{"compound": "In3P2As", "space_group": "I4/mmm", "system": "Al_{In} defect (next to 1 As and 5 P), on 1 of 15 sublattice sites", "method": "DFT-r2SCAN", "lattice parameter a [angstrom]": 3.919, "cell parameter along the c axis [angstrom]": 16.58, "avg. dopant–NN distance (6 neighbors) [angstrom]": 2.622, "lattice volume change on a per-atom basis [%]": -1.362}
{"compound": "LiAgTaNbO6", "space_group": "R3", "method": "GW (G0W0@PBE)", "calculated E_gap [eV]": 3.70}
{"compound": "MgCdGe2P4", "space_group": "I-4", "method": "GLLB-SC", "average electron effective mass [m_0]": 0.25}
{"compound": "RuPt", "space_group": "P-6m2", "system": "(11-20) surface plane, film thickness 8.2 Å", "method": "DFT-r2SCAN", "density of electronic states g(E) within roughly 0.2 eV on either side of the Fermi level [states/eV per atom]": 1.347}
{"compound": "NbMoSe2Te2", "space_group": "P-6m2", "method": "r2SCAN+rVV10", "remark": "doubtful", "density of electronic states g(E) within roughly 0.4 eV on either side of the Fermi level [states/eV per atom]": 0.470}
{"compound": "zinc-blende InAs", "space_group": "F-43m", "system": "Pb substituting for In, 1 in 16", "method": "DFT-PBEsol", "lattice parameter a [angstrom]": 6.116, "avg. dopant–NN distance (4 neighbors) [angstrom]": 2.773, "lattice volume change on a per-atom basis [%]": 1.396}
{"compound": "Pb2SeS", "system": "isolated sheet", "method": "HSE06@PBE", "calculated E_gap [eV]": 1.82}
{"compound": "NiGe", "system": "slab model of the (100) surface, approx. thickness 8 Å, Si instead of the outermost Ge", "method": "DFT (LDA)", "workfunction [eV]": 5.01}
{"compound": "In3GaTe2Se2", "space_group": "C2", "system": "(100) surface, 8.1 Å film", "method": "PET-MAD-S 1.6 (machine-learned potential)", "remark": "doubtful: the cells may differ in a second way, such as a distortion that only some of them made, so their differences needn't come from the stated change", "surface energy [J/m2]": 0.12}
{"compound": "L12 LaSn3", "system": "(111) surface plane, film thickness 11.1 Å", "method": "SevenNet-l3i5 (machine-learned potential)", "surface energy [J/m2]": 0.32}
{"compound": "SrPd2As2", "space_group": "I4/mmm", "system": "(100) surface plane, film thickness 8.7 Å", "method": "DFT-PBEsol", "workfunction [eV]": 3.97}
{"compound": "VTaC2", "space_group": "P-6", "method": "DFT-PBEsol", "V/N [Å³/atom]": 11.1}
{"compound": "Si2CGe", "space_group": "Pmm2", "system": "Ga_{Si} defect (next to 2 Ge and 2 Si), on 1 of 16 sublattice sites", "method": "DFT-r2SCAN", "density of electronic states g(E) within roughly 0.4 eV on either side of the Fermi level [states/eV per atom]": 0.185}
{"compound": "BaSr2Ti2SnO9", "space_group": "P3m1", "system": "neutral Ti_{Sr} defect (site 1 of 2), simulation box of 30 atoms", "method": "DFT-PBE", "mean radial shift ⟨Δr⟩ of the defect's first neighbours (negative if inward) [angstrom]": -0.010, "largest displacement magnitude among host-lattice atoms [angstrom]": 0.475}
{"compound": "ZnGa2S4", "space_group": "R-3m", "system": "sheet, 1 layer", "method": "r2SCAN+D3(BJ)", "cleaving energy [J/m2]": 0.27}
{"compound": "Si4GeC3", "space_group": "P-43m", "system": "N_{Ge} defect, on 1 of 4 sublattice sites", "method": "RPBE", "remark": "doubtful: it includes the strain energy of another functional's geometry", "substitution energy [eV]": -4.24}
{"compound": "Sn3ZnO4", "space_group": "Pmm2", "system": "isolated sheet, 2 monolayers", "method": "MACE-MPA-0+D3(BJ) (machine-learned potential)", "cleaving energy [J/m2]": 0.48}
{"compound": "BN", "space_group": "Fmm2", "system": "isolated sheet, 5 monolayers", "method": "DFT (LDA)", "electron affinity χ [eV]": 2.01, "measured": "BN (cubic, F-43m): electron affinity -0.3 eV"}
{"compound": "TiPI", "space_group": "P3m1", "system": "Se_{P} defect, on 1 of 9 sublattice sites", "method": "PBE+D3(BJ)", "total spin magnetic moment of the cell [μ_B]": 1, "largest on-site spin moment [μ_B]": 0.117}
{"compound": "Ga2PAs", "space_group": "C2/m", "method": "DFT-PBE", "calculated minimum direct energy gap [eV]": 0.684, "measured": "GaP0.5As0.5 (alloy, F-43m): smallest direct gap 2.04 eV (polycrystal, 1e+17 carriers per cm³, 300 K, electroreflectance)"}
{"compound": "Sn2GeW3O15", "space_group": "Cm", "method": "DFT-PBEsol", "remark": "doubtful", "hole effective mass mh* harmonically averaged over directions [m_0]": 4.481}
{"compound": "TiTaW2Mo4", "space_group": "R-3m", "system": "Fe substituting for Ti, 1 in 4", "method": "DFT (LDA)", "remark": "doubtful", "substitution energy [eV]": 1.40}
{"compound": "Sc2BC2", "space_group": "Fmmm", "method": "DFT-PBEsol", "V/N [Å³/atom]": 11.6}
{"compound": "rock-salt PbSe", "space_group": "Fm-3m", "system": "(110) surface, 6.6 Å film", "method": "DFT-PBE", "surface energy [J/m2]": 0.51}
{"compound": "L21 TiFe2Sn", "method": "DFT-PBEsol", "V/N [Å³/atom]": 13.2, "measured": "volume 13.96 Å³/atom (diffraction)"}
{"compound": "ScAsSe2Te", "space_group": "R3m", "system": "isolated sheet, 3 monolayers", "method": "PBE+D3(BJ)", "remark": "doubtful", "ionization energy [eV]": 6.22}
{"compound": "CdAs2O6", "space_group": "P-31m", "system": "(11-20) surface plane, film thickness 7.3 Å", "method": "AM05", "remark": "doubtful: it includes the strain energy of another functional's geometry", "surface energy [J/m2]": 1.09}
{"compound": "2H-ZnSe", "system": "(10-10) surface plane, film thickness 3.4 Å", "method": "WC", "ionization energy [eV]": 5.69, "measured": "ZnSe (F-43m): ionisation energy 6.7 eV (sum of band gap and electron affinity)"}
{"compound": "MoPb2", "space_group": "P6222", "system": "(0001) surface, 10.1 Å film", "method": "DFT-r2SCAN", "surface energy [J/m2]": 0.67}
{"compound": "Ge2MnTe4", "space_group": "R3m", "method": "DFT (LDA)", "remark": "doubtful: it includes the strain energy of another functional's geometry", "heat of formation [eV/atom]": -0.04}
{"compound": "ZnTe", "space_group": "F-43m", "system": "(110) surface, 17.3 Å film", "method": "PBE0@PBE", "electron affinity χ [eV]": 2.81, "measured": "ZnTe (F-43m): electron affinity 3.5 eV (approximate value)"}
{"compound": "HfSiC2", "space_group": "P3m1", "system": "As substituting for C (next to 1 Si), 1 in 16", "method": "PBE0", "remark": "doubtful", "calculated widest band gap in the vicinity of the Fermi level [eV]": 1.069}